DFT results

We ran r2SCAN+rVV10 on a (100)-oriented orthorhombic Zn2Rh3Ti surface (Cmmm) and found that its surface energy per unit area is 2.41 J m-2.

When MnCo3Si4 (R3) is calculated with r2SCAN, the calculated energy gap is 0.00 eV.

When tetragonal ZnBeGe2As4 (I-4) is calculated with HSE06, the total magnetic moment per atom is 0.00 Bohr magnetons per atom.

We ran HSEsol on monoclinic Ta16PbSr7O48 (Cm) and found that its cell volume per atom is 12.9 Å³/atom.

When monoclinic thulium pentaphosphide (P21/m) is calculated with the study of doping limits (r2SCAN+rVV10, against HSE06's band edges), the E_CBM − E_pin for n-type doping is -1.17 eV.

We ran r2SCAN+rVV10 on the (10-11) surface of SrMg2Cl6 (P-31m) and found that its ionisation energy is 7.66 eV.

When a (20-1)-oriented monoclinic Zn2Na2S3 surface (C2/c) is calculated with r2SCAN+rVV10, the ionisation energy is 4.94 eV.

When monoclinic Mo2Tl2TeO9 (P21/c) is calculated with r2SCAN+rVV10, the total magnetic moment per atom is 0.00 Bohr magnetons per atom.

When the (11-23) surface of Ti9C2N4 (P-3c1) is calculated with PBEsol, the work function φ is 4.01 eV.

When melilite-type strontium zinc silicate is calculated with HSE06, the calculated energy gap is 5.81 eV.

We ran r2SCAN+rVV10 on monoclinic cadmium thiogermanate (Cc) and found that its mass density is 4.64 g cm⁻³, its ΔE vs. competing phases is -11 meV per atom and its atomisation energy per atom is 3.23 eV atom⁻¹. Experimentally, it has a density of 4.67 g/cm³ (monoclinic, calculated from X-ray cell).

When stibiotantalite (TaSbO4) (no spin) is calculated with HSE06, the ΔEf is -2.27 eV atom⁻¹.

We ran r2SCAN+rVV10 on rhombohedral boron suboxide (R-3m) and found that its shear modulus G is 219 GPa and its E is 503 GPa. Measurements on B6O (R-3m) find a shear modulus of 204 GPa (isotropic average) and a Young's modulus of 484 GPa (polycrystal, 99% dense, pulse-echo ultrasound).

When Mg2GeO4 (Imma) is calculated with r2SCAN, the shear modulus G is 84 GPa and the E is 214 GPa. When Mg2GeO4 (spinel, Fd-3m) is measured, the shear modulus is 110 GPa (single crystal, 298 K).

We ran r2SCAN on V(Sr) (q = 0) in orthorhombic Zn4Ag4Sr3 (Immm) (Sr-rich) and found that its energy of formation is 2.38 eV.

We ran r2SCAN on Ba3Sc2WO9 (P-3m1) and found that its mass density is 6.56 g cm⁻³, its ΔE vs. competing phases is -46 meV per atom and its atomisation energy per atom is 6.51 eV atom⁻¹.